Calculated properties

1. scheelite ThGeO4, +1.5% biaxial strain in the (001) plane: r2SCAN+D3(BJ) wavenumber of the lowest-lying optical phonon at the Brillouin zone centre (negative if imaginary) 113.4 cm⁻¹, average electronic part of the relative permittivity 4.128, long-wavelength refractive index n∞ averaged over polarisation directions 2.032, optical birefringence (extraordinary minus ordinary) -0.009; vs lab value: unstrained ThGeO4 (I41/amd): refractive index 1.954 (at 589 nm, along c, polarizing microscope)